{"formula": "rhombohedral ScInO₃ (scandium indium oxide)", "sg": "R3c, No. 161", "case": "-0.75% biaxial strain in the (10-10) plane", "xc": "PET-OMAD-S+D3(BJ) (machine-learned potential)", "strain energy [meV/atom]": 1.012, "⟨σ∥⟩ (tension positive) [GPa]": -1.824}
{"formula": "TiSnS₂Se₂", "case": "two-dimensional structure", "xc": "rev-vdW-DF2", "E_f [eV atom⁻¹]": -0.72}
{"formula": "L10 NiFe", "sg": "P4/mmm", "case": "+1% uniaxial strain along [100]", "xc": "LDA (VWN)", "N(E) within ~0.2 eV of EF [states/eV per atom]": 0.703, "average vF [10⁵ m/s]": 4.200, "spin polarization near the Fermi level [%]": -23.75, "maximum local spin moment [Bohr magnetons]": 2.479, "experimental value": "unstrained Fe0.5Ni0.5 (alloy, Fm-3m): ordered moment = 2.6 μB (for Fe, neutron diffraction and magnetometry)"}
{"formula": "δ-tungsten mononitride", "xc": "PET-OMat-S (machine-learned potential)", "average volume per atom [Å^3/atom]": 10.4, "experimental value": "volume = 10.23 Å³/atom (diffraction)"}
{"formula": "monoclinic Ag-Au-Cu-Sn compound Ag₃AuCu₂Sn₂", "sg": "Pm, No. 6", "case": "+1.5% biaxial strain in the (010) plane", "xc": "PBEsol", "remark": "doubtful", "strain energy [meV/atom]": 2.021}
{"formula": "monoclinic Pb₅Sn₅S₆Te₄", "sg": "Cm, No. 8", "xc": "PET-OMAD-S (machine-learned potential)", "K0 [GPa]": 38}
{"formula": "trigonal In-Ga-Bi compound InGaBi₂", "sg": "P3m1, No. 156", "case": "on the lattice of InGaSb2", "xc": "PBE", "average distance from each atom to its closest neighbor [Å]": 2.748, "mean distance d_avg of the 4 nearest atoms from the Bi site [Å]": 2.787}
{"formula": "rhombohedral TaZrCN", "sg": "R3m, No. 160", "xc": "AM05", "N(E) within ~0.2 eV of EF [states/eV per atom]": 0.294, "average vF [10⁵ m/s]": 7.658}